Computed values

## rhombohedral TlLaNa2I6 in R3, No. 146, pressurized to 1 GPa
DFT (r2SCAN) results
length of lattice vector a: 8.017 angstrom
cell parameter along the c axis: 21.97 angstrom
density: 4.688 g/cc
nearest-neighbor distance averaged over all atoms: 3.150 angstrom
distance from sodium to the closest atom in its first coordination shell: 3.120 angstrom
longest center-to-vertex distance in the Na coordination polyhedron: 3.216 angstrom

## orthorhombic Sb2Se3 in Pnma
r2SCAN+rVV10 results
length of lattice vector a: 12.03 angstrom
unit-cell edge length b: 3.991 angstrom
cell parameter along the c axis: 11.57 angstrom
density: 5.742 g/cc
nearest-neighbor distance averaged over all atoms: 2.645 angstrom
observed: a = 11.788, b = 3.979, c = 11.635 Å (300 K, powder XRD, on the paper's own axes), density 5.81 g/cm³ (orthorhombic, 298 K)

## orthorhombic InSc4N5 in Immm, No. 71
DFT (PBEsol) results
length of lattice vector a: 3.193 angstrom
unit-cell edge length b: 4.505 angstrom
cell parameter along the c axis: 15.89 angstrom
density: 5.296 g/cc
nearest-neighbor distance averaged over all atoms: 2.219 angstrom

## tetragonal hafnium diantimonide in I4/mcm, No. 140
DFT (r2SCAN) results
length of lattice vector a: 6.812 angstrom
cell parameter along the c axis: 6.177 angstrom
density: 9.780 g/cc
nearest-neighbor distance averaged over all atoms: 2.904 angstrom

## B1 zinc(II) oxide, [111] axis strained uniaxially by -1%
DFT (r2SCAN) results
length of lattice vector a: 4.262 angstrom
density: 6.984 g/cc
nearest-neighbor distance averaged over all atoms: 2.131 angstrom
distance from oxygen to the closest atom in its first coordination shell: 2.131 angstrom
longest center-to-vertex distance in the O coordination polyhedron: 2.131 angstrom
average lateral strain: 0.291 %
observed: unstrained ZnO (NaCl type, Fm-3m): a = 4.28 Å; unstrained ZnO (rock salt, Fm-3m): density 6.91 g/cm³

## orthorhombic CuPtLa2 in Amm2, No. 38, under biaxial strain of -3.6% in the (100) plane
DFT (r2SCAN) results
length of lattice vector a: 4.773 angstrom
unit-cell edge length b: 3.873 angstrom
cell parameter along the c axis: 10.65 angstrom
density: 9.049 g/cc
nearest-neighbor distance averaged over all atoms: 2.952 angstrom
distance from copper to the closest atom in its first coordination shell: 2.908 angstrom

## wurtzite ZnTe in P63mc
DFT (r2SCAN) results
length of lattice vector a: 4.313 angstrom
cell parameter along the c axis: 7.096 angstrom
density: 5.606 g/cc
nearest-neighbor distance averaged over all atoms: 2.647 angstrom
distance from zinc to the closest atom in its first coordination shell: 2.647 angstrom
longest center-to-vertex distance in the Zn coordination polyhedron: 2.651 angstrom
observed: a = 4.31, c = 7.09 Å (wurtzite, 298 K); ZnTe (F-43m): density 5.72 g/cm³

## cubic Zn4MoZr in F-43m, No. 216
DFT (r2SCAN) results
length of lattice vector a: 7.103 angstrom
density: 8.315 g/cc
nearest-neighbor distance averaged over all atoms: 2.646 angstrom